Calculations on monoclinic MnBi₂Se₄ (space group No. 12) (biaxially strained by -1.5% in the (001) plane) with PBEsol yield an average volume per atom of 25 Å3/atom. Calculations on cubic cobalt metal (space group No. 229) with SevenNet-l3i5 (machine-learned potential) yield an average volume per atom of 11 Å3/atom. Measurements on Co (Fm-3m) find a volume of 11.17 Å³/atom (diffraction). With LDA, we obtain for hexagonal WMoTe₄ (space group No. 187) (biaxially strained by -0.5% in the (0001) plane) an average volume per atom of 24 Å3/atom. With MACE-MPA-0+D3(BJ) (machine-learned potential), we obtain for trigonal W₂Mo₂S₇Se (space group No. 156) a modulus of rigidity (Hill average) of 40.99 GPa, an E_Hill of 102.8 GPa, a stiffness matrix element C11 of 266.3 GPa, a stiffness matrix element C12 of 60.66 GPa, a stiffness matrix element C13 of 16.59 GPa and a stiffness matrix element C33 of 64.22 GPa. With PET-OMat-S (machine-learned potential), we obtain for orthorhombic Hf₂WVO₈ (space group No. 65) a modulus of rigidity (Hill average) of 90.35 GPa, an E_Hill of 236.7 GPa, a νH of 0.310, an aggregate compressional wave velocity VP of 6.318 km s⁻¹, an aggregate shear-wave velocity VS of 3.317 km s⁻¹ and a Debye temperature from elastic constants of 480.7 K. With rev-vdW-DF2, we obtain for orthorhombic Sn₂SSe (space group No. 38) an average volume per atom of 25 Å3/atom. Calculations on orthorhombic NbHf₃O₈ (space group No. 21) with PBEsol yield a cell parameter a of 5.628 Å, a lattice constant b of 10.29 Å, a cell length c of 5.622 Å, a density ρ of 7.717 g/cm³, a mean nearest-neighbour (NN) spacing of 2.037 Å and a shortest Hf–neighbor distance in the first coordination shell of 2.044 Å. Calculations on wurtzite ZnSe (space group P63mc) with PBE (remark: doubtful) yield a total (electronic + ionic) dielectric constant of 10. Experiment gives ZnSe (zincblende, F-43m) a static permittivity of 9.2. Calculations on monoclinic Cd₂Zr₂P₃Cl₃ (space group No. 12) with r2SCAN+D3(BJ) (remark: doubtful: it includes the strain energy of another functional's geometry) yield a ΔHf of -1.0 eV/atom. Calculations on B5P3As2 (space group R3m) (+1% biaxial strain in the (0001) plane) with r2SCAN yield a strain perpendicular to the (0001) plane of -0.179 %. With PBE+U, we obtain for double perovskite La₂NiRuO₆ a ΔHf of -2.7 eV/atom. Calculations on TiTaMoAl9 (space group Fmm2) with RPBE (remark: doubtful: it includes the strain energy of another functional's geometry) yield a ΔHf of -0.3 eV/atom. With MACE-MPA-0 (machine-learned potential), we obtain for Ni6BSn2 (space group P-62m) a stiffness matrix element C44 of 64.02 GPa, a νH of 0.379, an aggregate compressional wave velocity VP of 4.722 km s⁻¹, an aggregate shear-wave velocity VS of 2.087 km s⁻¹ and a Debye temperature from elastic constants of 301.6 K. With MACE-MPA-0+D3(BJ) (machine-learned potential), we obtain for monoclinic Sn₄S₅Se₃ (space group No. 6) (50% unlike-species pairs, Pm ordering) a ΔHf of -0.5 eV/atom. Calculations on rhombohedral CaZrNP (space group No. 160) with PBEsol yield a DOS within ~0.2 eV of EF of 0.164 states/eV per atom and a mean carrier speed at the Fermi energy of 5.522 10⁵ m/s. Calculations on B2 nickel monoaluminide (space group No. 221) (uniaxial strain ε = +2% along [111]) with EAM (force field) yield a ΔE vs. the undeformed cell of 2.431 meV per atom and a longitudinal stress in uniaxial tension (+) or compression (−) of 2.803 GPa. With rSCAN, we obtain for monoclinic InGa₅N₃Sb₃ (space group No. 8) (remark: doubtful: it includes the strain energy of another functional's geometry) a ΔHf of -0.1 eV/atom. Calculations on VNbN2 (space group P4/mmm) with revTPSS yield a net magnetization of 0.3 μB per atom. With LDA, we obtain for a free-standing 2D crystal of NbMoSe₂Te₂ a DOS within ~0.2 eV of EF of 0.480 states/eV per atom. Calculations on rhombohedral Na₂TaNbO₆ (space group No. 146) (+3% biaxial strain in (0001), no Poisson relaxation) with PBE yield a mean nearest-neighbour (NN) spacing of 2.050 Å, a shortest Ta–neighbor distance in the first coordination shell of 1.915 Å and a longest center-to-vertex distance in the Ta coordination polyhedron of 2.146 Å. With PET-MAD-S 1.6 (machine-learned potential), we obtain for tetragonal Nb₂CN (space group No. 129) (uniaxial strain ε = +3% along [001]) a ΔE vs. the undeformed cell of 13.06 meV per atom and a longitudinal stress in uniaxial tension (+) or compression (−) of 11.76 GPa. Calculations on tetragonal RhPtCd₄ (space group No. 139) with MACE-MPA-0 (machine-learned potential) yield a wavenumber of the lowest-lying optical phonon at the Brillouin zone centre (negative if imaginary) of 29.43 cm⁻¹. Calculations on orthorhombic FeCo₉ (space group No. 38) with PBE yield a ΔHf of 0.0 eV/atom. Calculations on orthorhombic Sc₂AlInN₄ (space group No. 25) (biaxially strained by -0.8% in the (001) plane) with SevenNet-l3i5 (machine-learned potential) yield a ΔE vs. the undeformed cell of 1.781 meV per atom and an average in-plane stress (σxx + σyy)/2 (tensile > 0) of -3.191 GPa.